## tetragonal TaRu
r²SCAN results
cell volume per atom: 15.8 Å3/atom
measured: volume 15.79 Å³/atom (diffraction)

## CsSnSb [P63mc, No. 186], (11-20) face, 6.7 Å film
GGA-PBEsol results
valence band maximum below the vacuum level: 3.02 eV

## Ca2Pd [P31m], Ag substituting for Pd (site 2 of 2), 1 in 9
r²SCAN+rVV10 results
density of states within about 0.4 eV of the Fermi energy: 0.482 states/eV per atom

## Zr3Se2 [I4/mmm, No. 139]
r²SCAN results
cell volume per atom: 22.4 Å3/atom

## Ba5Ca [P4/mmm], neutral Ca interstitial, 24-atom cell
r²SCAN results
max. displacement of host atoms: 1.716 angstrom

## CuAlSSe [Cc, No. 9]
GGA-PBEsol results
lowest ω_opt(Γ) (< 0 if imaginary): 70.43 cm-1

## TiRh3In2 [P4/mmm, No. 123], Ta_Ti, 1 in 4
PBEsol+DMFT results
largest persistent d-electron local moment in the paramagnet: 0.106 Bohr magnetons
largest instantaneous d-shell moment m_inst: 1.521 Bohr magnetons

## MgHg2SSe2 [Cmc21], (010) surface, 3.6 Å film
HLE16 results
valence band maximum below the vacuum level: 7.04 eV